Simulation summary

La2GeMoN4 (P-6m2) / PBEsol (remark: doubtful) / E_f -0.50 eV per atom
MgCdHf₂O₆ (R3), [0001], [112̄0] shear strain component = +1.12% / PBEsol / mean nearest-neighbour distance 2.052 Å / min. Hf–1NN distance 2.025 Å / longest Hf–neighbour distance in the first coordination sphere 2.149 Å
AgZn (Fd3̄m) / LDA (VWN) / calculated energy gap 0.00 eV; vs expt.: AgZn (phase not stated): band gap = 0 eV (metallic, no gap)
Li₄Mg₂PbSn (R3̄m), under uniaxial strain of -1.5% in the [0001] direction / MACE-MPA-0 (machine-learned potential) / volume per atom 18.9 Å3/atom
lithium antimonide (Li₃Sb) (Fm3̄m) / PBE / lowest optical-branch frequency at the BZ center (negative for an imaginary mode) 166.0 cm⁻¹
AuCuSnIn (P3m1) / PBE / direction-averaged Drude plasma frequency 7.241 eV / ħω_p,ab 7.627 eV / ħω_p,c 6.399 eV / direction-averaged ρλ 10.33 10⁻¹⁶ Ω m² / basal-plane ρλ 9.628 10⁻¹⁶ Ω m² / c-axis resistivity–mean free path product 12.08 10⁻¹⁶ Ω m²
VTaGe₂Si₂ (C2) / vdW-DF-cx / volume per atom 14.7 Å3/atom
Si₄GeCSn₂ (Cm), (001) biaxial strain, ε = +0.75% / PBEsol / DOS within ~0.2 eV of E_F 0.120 states/eV per atom / energy difference ΔE with respect to the unstrained lattice 1.001 meV per atom / average of the two in-plane principal stresses (tension taken as positive) 1.095 GPa
YInGa₂O₆ (P3̄m1) / HSE06@PBE / calculated energy gap 3.48 eV
MgCu₂ZnO₄ (Pmmm) / PBEsol (remark: doubtful: it includes the strain energy of another functional's geometry) / E_f -1.24 eV per atom
vanadium dioxide (VO₂) (P4₂/mnm), lattice fixed to that of NbO₂ / PBE / mean nearest-neighbour distance 1.944 Å / average distance from the V site to its 6 nearest neighbors 2.037 Å
Au₄TiS₄ (I4̄2m) / optB88-vdW (remark: doubtful: it includes the strain energy of another functional's geometry) / E_f -0.31 eV per atom
Y₂MnFePb₂ (P4̄m2) / PET-OMat-S (machine-learned potential) / volume per atom 23.6 Å3/atom
orthorhombic sodium hydroxide, initial structure: P21/m / PBEsol+D3 (remark: doubtful: it relaxed to a cell whose proportions differ from the given one's by over 8%) / volume per atom 9.8 Å3/atom; vs expt.: NaOH (P21/m): volume = 10.98 Å³/atom (diffraction)
CsSnI₂Br (Imma), ordered variant in Imma / PBEsol / E_f -1.20 eV per atom
MgZnGe₂O₆ (R3) / SevenNet-0 (machine-learned potential) / elastic stiffness coefficient c44 43.14 GPa / Poisson's ratio (Hill) 0.323 / longitudinal sound velocity v_l (polycrystalline) 6.843 km/s / speed of sound (shear waves, polycrystal) 3.501 km/s / θ_D from the mean sound velocity 538.1 K
SrCaMg₄Sb₄ (P2/m) / PET-OMat-S (machine-learned potential) (remark: without LO-TO splitting) / highest phonon wavenumber at q = 0 (without LO–TO splitting) 255 cm⁻¹
Ba₂RuTaO₆ (Fm3̄m), +3% uniaxial deformation along [001], cell otherwise fixed / PET-OMat-S (machine-learned potential) / energy difference ΔE with respect to the unstrained lattice 9.193 meV per atom / uniaxial stress (tension positive) 6.764 GPa
In₂Fe₂CSe (P4mm), (001) biaxial strain, ε = -0.8% / LDA / DOS within ~0.2 eV of E_F 0.520 states/eV per atom
Sr₆GaN₅ (P6₃/mcm) / MACE-MPA-0 (machine-learned potential) / elastic stiffness coefficient c44 17.75 GPa / Poisson's ratio (Hill) 0.306 / longitudinal sound velocity v_l (polycrystalline) 4.707 km/s / speed of sound (shear waves, polycrystal) 2.487 km/s / θ_D from the mean sound velocity 298.8 K
Y₃Sc₂BN₆ (P3m1) / PET-OMat-S (machine-learned potential) / E_f -1.17 eV per atom
HfTi4N5 (I4/m), -2.4% uniaxial strain along [100] / PBE / DOS within ~0.2 eV of E_F 0.420 states/eV per atom / energy difference ΔE with respect to the unstrained lattice 9.322 meV per atom / uniaxial stress (tension positive) -12.62 GPa
WMo₃S₈ (P6̄m2), +2% biaxial strain in (0001), no Poisson relaxation / PBE+D3(BJ) / mean nearest-neighbour distance 2.416 Å / min. Mo–1NN distance 2.415 Å / longest Mo–neighbour distance in the first coordination sphere 2.415 Å
W₂CoPt (Pmm2), under 4 GPa / PET-MAD-S 1.6 (machine-learned potential) / volume per atom 14.0 Å3/atom